Simulation summary

Task: estimate the DFT-PBEsol result for CrGaO3 (R32) (+0.75% biaxial strain in the (0001) plane).
Answer: V/N 9.7 Å³/atom

Task: estimate the DFT (LDA) result for Bi3Te2Se (P3m1) (-4.5% uniaxial strain along [1-100]).
Answer: V/N 31.0 Å³/atom

Q: What does DFT-PBEsol give for Ti2Mo2Ge3Si5 (Amm2)?
A: The V/N is 14.1 Å³/atom.

Task: estimate the Stillinger-Weber (force field) result for Zn4Se2TeS (Amm2).
Answer: V/N 23.6 Å³/atom

Q: What does PBE+D3(BJ) give for MoW3S8 (R3m) (-1.5% biaxial strain in the (0001) plane)?
A: The V/N is 16.9 Å³/atom.

Q: What does DFT-r2SCAN give for ZrCrN2 (P-3m1) (remark: not the ground state)?
A: The V/N is 10.8 Å³/atom.

Task: estimate the DFT-r2SCAN result for Ga2BP3 (Imm2).
Answer: V/N 17.1 Å³/atom

Q: What does PBE+D3(BJ) give for GeSi2O6 (C2) (+2% biaxial strain in the (001) plane)?
A: The V/N is 13.1 Å³/atom.

Q: What does PET-OMAD-S (machine-learned potential) give for TaNbAsP (Pmm2)?
A: The V/N is 16.3 Å³/atom.

Q: What does DFT-PBEsol give for Hf2Zr4CB5 (P3m1)?
A: The V/N is 13.9 Å³/atom.

Task: estimate the DFT (LDA) result for NaLiTaNbO6 (R3).
Answer: V/N 10.9 Å³/atom

Task: estimate the DFT-r2SCAN result for TiWAgCu2 (I4mm).
Answer: V/N 14.5 Å³/atom

Q: What does GFN1-xTB (tight binding) give for Ga4PN3 (P-43m)?
A: The V/N is 15.2 Å³/atom.

Task: estimate the DFT-PBEsol result for Ta2VN3 (P-3m1) (at 1.5 GPa).
Answer: V/N 9.8 Å³/atom

Task: estimate the PET-OMat-S (machine-learned potential) result for Ga2AlPSb2 (P3m1).
Answer: V/N 27.0 Å³/atom

Task: estimate the DFT-PBE result for ordered SnSe0.5Te0.5 (R-3m) (+1.5% uniaxial strain along [1-100]).
Answer: V/N 30.4 Å³/atom

Q: What does MACE-MPA-0 (machine-learned potential) give for MgPbSe2 (R-3m)?
A: The V/N is 25.5 Å³/atom.

Q: What does DFT-PBEsol give for Pb2HfZrO6 (R3m)?
A: The V/N is 14.3 Å³/atom.

Task: estimate the DFT-PBEsol result for Li3As (P63/mmc).
Answer: V/N 15.7 Å³/atom
When Li3As (P63/mmc) is measured, the volume is 16.27 Å³/atom (diffraction).

Q: What does DFT-PBEsol give for ordered Al1.5Ga0.5O3 (R3)?
A: The V/N is 8.9 Å³/atom.

Task: estimate the DFT-PBE result for ordered Si1.5Ge0.5C (Imm2) (-1% biaxial strain in the (001) plane).
Answer: V/N 13.2 Å³/atom

Task: estimate the PET-OMAD-S+D3(BJ) (machine-learned potential) result for ordered In0.5Ga0.5As (R3m).
Answer: V/N 24.7 Å³/atom

Task: estimate the DFT-r2SCAN result for B6Sb (R-3m).
Answer: V/N 10.4 Å³/atom

Task: estimate the SevenNet-l3i5 (machine-learned potential) result for IrRu2NiGe2 (P-4m2).
Answer: V/N 14.1 Å³/atom

Q: What does SevenNet-0 (machine-learned potential) give for Ti2MnOs (Fm-3m) (at 1.5 GPa)?
A: The V/N is 14.0 Å³/atom.

Q: What does PET-OMat-S (machine-learned potential) give for Ba2HfTe4 (I4/mmm) (+0.8% biaxial strain in the (001) plane)?
A: The V/N is 39.4 Å³/atom.

Task: estimate the GFN1-xTB (tight binding) result for Ga4AlNAs4 (I-4m2).
Answer: V/N 20.9 Å³/atom

Task: estimate the CHGNet 0.3.0 (machine-learned potential) result for CoCu (P-6m2) (+1% uniaxial strain along [11-20]).
Answer: V/N 11.4 Å³/atom

Task: estimate the MACE-MPA-0+D3(BJ) (machine-learned potential) result for BaSrHfZrO6 (P2/m) (at 4 GPa).
Answer: V/N 14.1 Å³/atom

Task: estimate the SevenNet-l3i5 (machine-learned potential) result for ZrAl5C6 (C2/m).
Answer: V/N 10.6 Å³/atom

Q: What does PBE+D3(BJ) give for trigonal Te (+2% biaxial strain in the (0001) plane)?
A: The V/N is 32.6 Å³/atom.
As measured, unstrained Te (P3121) has a volume of 33.99 Å³/atom (diffraction).

Q: What does PET-MAD-S 1.6 (machine-learned potential) give for CaSbBr (Fdd2)?
A: The V/N is 31.7 Å³/atom.